DFT results

r2SCAN gives Ruddlesden-Popper SnBa2O4 [I4/mmm] (uniaxial strain ε = +4.5% along [100]) a unit-cell parameter c of 13.15 Å, a ρ of 6.429 g/cm3, a mean distance to the closest neighbouring atom of 2.231 Å, a shortest Sn–neighbor distance in the first coordination shell of 2.053 Å, a distance from tin to the furthest atom in its first coordination sphere of 2.174 Å and a mean strain normal to the load axis of -0.984 %. Experiment gives SnBa2O4 (I4/mmm) a density of 6.4 g/cm³ (nanostructure, experimental, nanocrystalline powder, hydrostatic in toluene). Experiment gives unstrained SnBa2O4 (I4/mmm) c = 13.299 Å (neutron powder diffraction). r2SCAN gives Sc5SbAs4 [Immm] (remark: without LO-TO splitting) a maximum zone-center phonon frequency (no LO-TO splitting) of 289 cm^-1. r2SCAN predicts that YNa2KCl6 [R3] has a wavenumber of the lowest-lying optical phonon at the Brillouin zone centre (negative if imaginary) of 65.53 cm^-1, a relative permittivity ε_r (electronic contribution, averaged over directions) of 2.477, a direction-averaged n(0) of 1.574 and a birefringence (n_e − n_o) of -0.002. PBEsol+DMFT predicts that rock-salt TiC has a calculated energy band gap of 0.00 eV. r2SCAN gives MoSrF6 [P312] (+1.6% biaxial strain parallel to (11-20)) a magnetic moment of 0.25 μ_B/atom. r²SCAN+rVV10 predicts that Cd4MgO5 [I-4] has a ΔH_f of -1.52 eV atom⁻¹. LDA predicts that CoLaP [I41md] (-0.8% biaxial strain parallel to (001)) has a calculated energy band gap of 0.00 eV. AM05 gives Ni3CoLa4Ca2 [Cm] a DOS within ~0.2 eV of E_F of 0.859 states/eV per atom. r2SCAN gives Al3Ru2In [P4/mmm] a ΔH_f of -0.47 eV atom⁻¹. PBEsol predicts that Be2KBO3F2 [R32] (remark: without LO-TO splitting) has a maximum zone-center phonon frequency (no LO-TO splitting) of 1298 cm^-1. r²SCAN+D3(BJ) gives Al7P2As4Sb [R3m] a ΔH_f of -0.55 eV atom⁻¹. RPA@PBEsol predicts that Ru5NiFe2 [I4/mmm] (remark: doubtful: it includes the strain energy of another functional's geometry) has a ΔH_f of 0.20 eV atom⁻¹.